PBE0@PBE run on alpha-Ga2O3 (R-3c), (0001) surface, 6.7 Å thick layer finished: theoretical VBM–CBM gap = 5.69 eV; vs measured: bulk Ga2O3 (α, corundum, R-3c): band gap 5.1 eV
GGA-PBEsol run on MgCd2ZnS4 (P3m1), neutral S vacancy (next to 1 Cd and 3 Mg), 32-atom cell, from the pure elements finished: formation energy E_f = 3.49 eV
r2SCAN meta-GGA run on chalcopyrite MgSiN2 (I-42d), aluminum-on-silicon substitution, dopant: Al, 25% finished: total magnetization of the cell = 1 Bohr magnetons, maximum local spin moment = 0.164 Bohr magnetons
PET-MAD-S 1.6 (machine-learned potential) run on rock-salt SnS (Fm-3m) finished: cell volume per atom = 24.7 A^3/atom; vs measured: volume 24.39 Å³/atom (diffraction)
GGA-PBEsol run on Cd2HgS3 (I-4m2), gold-on-mercury substitution, sublattice concentration 1/5 finished: length of lattice vector a = 4.140 angstrom, length of lattice vector c = 17.36 angstrom, average of the 4 shortest interatomic distances from the doping site = 2.449 angstrom, per-atom volume change ΔV/V_0 = -1.100 %
PBE0@PBE run on SnSe, (001) thin film, approximately 12 Å thick, with S on the outermost Se sites finished: theoretical smallest valence-to-conduction band gap at the same k-point = 1.806 eV
GGA-PBE run on C49 ZrSi2, (001) surface, 7.4 Å thick layer finished: mean density of states in a window of roughly ±0.2 eV centred on E_F = 0.403 states/eV per atom
PBE+D3(BJ) run on ordered Zr0.5Ti0.5Se2 (P2/m), 2D sheet, 1 ML (remark: doubtful) finished: mean density of states in a window of roughly ±0.2 eV centred on E_F = 0.167 states/eV per atom